Compound, Space group, Case, Functional, Remark, Result, measured
rocksalt PbTe, Fm-3m, -, GFN1-xTB (tight binding), -, shear modulus (VRH average) 49.60 GPa; E_VRH 127.0 GPa; elastic modulus C11 319.0 GPa; elastic modulus C12 -15.06 GPa; elastic modulus C44 14.91 GPa; Poisson's ratio from the Hill-averaged bulk and shear moduli 0.280, "shear modulus = 21.1 GPa (rock salt, ultrasonic sound velocity), Young's modulus = 58 GPa, C11 = 107.95 GPa (single crystal, 303.2 K), C12 = 7.64 GPa (single crystal, 303.2 K), C44 = 13.22 GPa (single crystal, 300 K), Poisson's ratio = 0.26"
Sr2ZrSnO6, C2/m, "(001) biaxial strain, ε = +0.75%", PBE, -, total energy per atom referenced to zero strain 1.117 meV/atom; average of the two in-plane principal stresses (tension taken as positive) 1.920 GPa, -
Mg2STe, P3m1, -, PBE, -, mass per unit volume 3.052 g cm⁻³; mean nearest-neighbour distance 2.555 Å; a 4.317 Å; lattice parameter c 7.019 Å; ⟨d⟩ from the Mg site to its 4 NNs 2.649 Å, -
ErNi6Si6, P6/mmm, -, PBE, -, a 4.980 Å; lattice parameter c 7.656 Å, -
Pt2Ni2GeSi3, Pm, "(001) biaxial strain, ε = -0.8%", PBEsol, -, a 5.341 Å; cell length b 3.446 Å; lattice parameter c 5.899 Å; mass per unit volume 10.16 g cm⁻³; mean nearest-neighbour distance 2.325 Å; minimum first-shell coordination distance d_min of Ge 2.349 Å, -
Ti2HgN2, P4mm, 15 GPa, AM05, -, volume per atom 14.0 Å^3/atom, -
HfTaSi2, Pmmm, -, MACE-MPA-0 (machine-learned potential), without LO-TO splitting, highest phonon wavenumber at q = 0 (without LO–TO splitting) 363 cm⁻¹, -
ScNbO4, P-4m2, at 20 GPa, PBE0, -, computed lowest direct bandgap 4.370 eV, "ScNbO4 (monoclinic wolframite-type, P2/c) at ambient pressure: band gap = 4.8 eV (powder, UV-vis diffuse reflectance)"
w-AlN, -, "(10-10) biaxial strain, ε = -0.5%", PBE, -, lattice parameter c 4.991 Å; mass per unit volume 3.224 g cm⁻³; mean nearest-neighbour distance 1.897 Å; minimum first-shell coordination distance d_min of Al 1.897 Å; maximum distance from Al to its first-shell neighbors 1.908 Å; out-of-plane strain ε⊥ for the (10-10) orientation 0.303 %, "unstrained AlN (P63mc): density = 3.3 g/cm³ (ceramic, AlN > 97%); unstrained AlN (cph, P63mc): a = 3.11, c = 4.965 Å"
tetragonal Ruddlesden-Popper Sr3Hf2O7, -, +1.2% uniaxial deformation along [110], PBE, -, hole effective mass (harmonic mean over directions) 1.415 mₑ; total energy per atom referenced to zero strain 1.170 meV/atom; σ_uniaxial (tensile > 0) 2.230 GPa, -
K2Co4Zn2O7, P42/mnm, -, PBE+U, -, a 10.94 Å; lattice parameter c 3.387 Å, -
zincblende AlAs, -, -0.75% uniaxial deformation along [111], HSE06@PBE, -, computed Eg 2.04 eV, unstrained AlAs (F-43m): band gap = 2.16 eV (298 K)
Sn2S3Se, P3m1, +1% biaxial strain in the (0001) plane, GW (G₀W₀@PBE), -, computed Eg 1.39 eV, -
In, Im-3m, +1% uniaxial deformation along [111], PBE, -, density of states N(E) averaged over approximately EF ± 0.2 eV 0.469 states/eV per atom; average electron speed at the Fermi level 14.51 10⁵ m/s; total energy per atom referenced to zero strain 0.124 meV/atom; σ_uniaxial (tensile > 0) 0.224 GPa, -
TaWB4, P-6m2, -, optB86b-vdW, -, density of states N(E) averaged over approximately EF ± 0.4 eV 0.230 states/eV per atom, -
wurtzite CuI, -, -, r2SCAN+D3(BJ), -, elastic modulus C33 92.68 GPa; elastic modulus C44 12.50 GPa; Poisson's ratio from the Hill-averaged bulk and shear moduli 0.353; longitudinal sound speed in the polycrystalline material 3.391 km s⁻¹; transverse sound velocity vt of the polycrystalline aggregate 1.614 km s⁻¹; θD from the mean sound velocity 180.9 K, "CuI (F-43m): Debye temperature = 165 K (from elastic constants, from the elastic constants measured by Hanson et al.); CuI (zincblende, F-43m): longitudinal speed of sound = 2.797 km/s (single crystal, 300 K, Hill average of single-crystal constants, ultrasonic pulse)"